Computed values

| compound | symmetry | system | functional | remark | result | expt. |
|---|---|---|---|---|---|---|
| hexagonal N2 Te1 Zr2 | P6_3/mmc, hexagonal | biaxial ε_∥ = +2%, (0001) plane | PET-MAD-S 1.6 (machine-learned potential) | - | lowest optical phonon at the zone centre (negative if imaginary) 62.80 cm⁻¹ | - |
| hexagonal Mg1 Ru1 Sc1 | P-62m, hexagonal | - | HSE06 | doubtful: it includes the strain energy of another functional's geometry | formation energy -0.3 eV per atom | - |
| zinc blende boron phosphide | - | -0.8% uniaxial deformation along [001] | HSE06 | - | calculated band gap 1.8 eV | unstrained BP (F-43m): band gap 2.0 eV (300 K) |
| trigonal C1 Ge4 Si1 | P3m1, trigonal | +1.5% uniaxial deformation along [1-100] | HSE06 | - | energy relative to the unstrained cell 1.850 meV/atom; uniaxial stress, positive in tension 2.116 GPa | - |
| tetragonal Ca1 O2 Zn1 | P4/mmm, tetragonal | - | optB88-vdW+U | - | volume 12 Å³ per atom | - |
| InAl4P5 | R3m | at 1.5 GPa | PBEsol | without LO-TO splitting | highest zone-center phonon frequency 474 cm⁻¹ | - |
| Ba2RuInO6 | Fm-3m | - | HSE06 | not the ground state | largest spin moment on one atom 1.827 μB | - |
| orthorhombic potassium niobate | Amm2, orthorhombic | biaxial ε_∥ = +1.2%, (001) plane | revTPSS | - | volume 13 Å³ per atom | unstrained KNbO3 (Amm2): volume 12.94 Å³/atom (diffraction) |
| tetragonal Ge1 O8 Si1 Ti2 | I-4m2, tetragonal | with the lattice vectors of Sn2SiGeO8 | LDA | - | calculated smallest direct gap 2.318 eV | - |
| gamma-titanium aluminide | P4/mmm, tetragonal | under +2.4% shear between [001] and [110] | r2SCAN | - | mean distance to the nearest neighbour 2.806 Å; shortest distance from Ti to its first shell of neighbours 2.806 Å; longest distance from Ti to its first shell of neighbours 2.875 Å | - |
| tetragonal C2 Ge7 Sn1 | I-4m2, tetragonal | biaxial ε_∥ = +2%, (100) plane | HSE06 | - | calculated band gap 0.0 eV | - |
| BaPb3O4 | I4mm | +1.5% uniaxial strain along [100] | r2SCAN | - | static dielectric constant 17 | - |
| tetragonal Ca1 Cu2 Ge1 Ti1 | I-4m2, tetragonal | - | LDA | - | formation energy -0.3 eV per atom | - |
| cubic spinel cadmium indate | - | +0.5% uniaxial deformation along [001] | PET-OMat-S (machine-learned potential) | - | volume 15 Å³ per atom | unstrained CdIn2O4 (Fd-3m): volume 13.75 Å³/atom (diffraction) |
| tetragonal Ag1 Cd1 Cu1 S4 Sn1 | I-4, tetragonal | - | PBEsol | - | elastic constant C44 28.29 GPa; Poisson's ratio (Hill average) 0.365; longitudinal speed of sound in a polycrystal 4.380 km/s; transverse speed of sound in a polycrystal 2.016 km/s; elastic Debye temperature 240.8 K | - |
| orthorhombic Ga3 Hf1 Ir3 Mg3 Ti2 | Imm2, orthorhombic | - | PBEsol | - | volume 15 Å³ per atom | - |
| orthorhombic Ga1 Nb6 Ti1 | Amm2, orthorhombic | - | PET-OMat-S (machine-learned potential) | - | volume 18 Å³ per atom | - |
| SrNiCu2 | R3m | - | PBEsol | - | elastic constant C13 20.53 GPa; elastic constant C33 107.0 GPa; elastic constant C44 13.02 GPa; Poisson's ratio (Hill average) 0.304; longitudinal speed of sound in a polycrystal 4.252 km/s; transverse speed of sound in a polycrystal 2.255 km/s | - |
| cubic Bi12 O20 Sn1 | I23, cubic | -3.6% uniaxial deformation along [111] | r2SCAN | - | volume 16 Å³ per atom | - |
| orthorhombic Ca1 La1 Ni1 Ru1 | Amm2, orthorhombic | - | PET-OMat-S (machine-learned potential) | - | shear modulus (Hill average) 19.15 GPa; Young's modulus (Hill average) 50.64 GPa; Poisson's ratio (Hill average) 0.322; longitudinal speed of sound in a polycrystal 3.494 km/s; transverse speed of sound in a polycrystal 1.788 km/s; elastic Debye temperature 208.3 K | - |
| ZnB2GeO6 | R-3 | - | TM | - | volume 9 Å³ per atom | - |
| orthorhombic Cd2 Pb1 Te3 | Pmn2_1, orthorhombic | - | r2SCAN | without LO-TO splitting | highest zone-center phonon frequency 155 cm⁻¹ | - |
| Fe4PdPt3 | I4/mmm | - | PBEsol+DMFT | - | calculated band gap 0.0 eV | - |
| Rb2InScS4 | P-3m1 | - | PBEsol | without LO-TO splitting | highest zone-center phonon frequency 339 cm⁻¹ | - |
| monoclinic Lu1 O6 Sr2 W1 | C2/m, monoclinic | under +6.75% shear between [100] and [010] | PET-OMAD-S (machine-learned potential) | without LO-TO splitting | highest zone-center phonon frequency 763 cm⁻¹ | - |
| AgAl7 | P2/m | - | SG4 | - | density of states within about 0.2 eV of the Fermi level 0.388 states/eV per atom | - |
| monoclinic Br4 Cl2 Cs1 Li1 Sn1 | C2, monoclinic | - | r2SCAN+D3(BJ) | - | mean electron effective mass 1.01 electron masses | - |
| tetragonal Au2 Ga1 Y3 | P4/mmm, tetragonal | +1.5% axial strain along [100] at fixed cross-section | rMS-RPBEl | - | density of states within about 0.2 eV of the Fermi level 0.553 states/eV per atom; energy relative to the unstrained cell 1.845 meV/atom; uniaxial stress, positive in tension 1.616 GPa | - |
| monoclinic Au2 Hg1 S3 Si1 Te1 | Cm, monoclinic | - | r2SCAN | without LO-TO splitting | highest zone-center phonon frequency 508 cm⁻¹ | - |
| rhombohedral indium sulfide | R-3m, rhombohedral | - | optB86b-vdW | - | volume 22 Å³ per atom | In2S3 (R-3c): volume 21.83 Å³/atom (diffraction) |
| tetragonal Al6 N8 Sn1 Zn1 | P-42m, tetragonal | - | PBEsol | - | formation energy -1.1 eV per atom | - |
| orthorhombic Fe1 Ir1 Pt1 Ti1 | Pmmm, orthorhombic | - | PET-OMat-S (machine-learned potential) | - | shear modulus (Hill average) 114.0 GPa; Young's modulus (Hill average) 269.0 GPa; Poisson's ratio (Hill average) 0.180; longitudinal speed of sound in a polycrystal 4.491 km/s; transverse speed of sound in a polycrystal 2.807 km/s; elastic Debye temperature 381.2 K | - |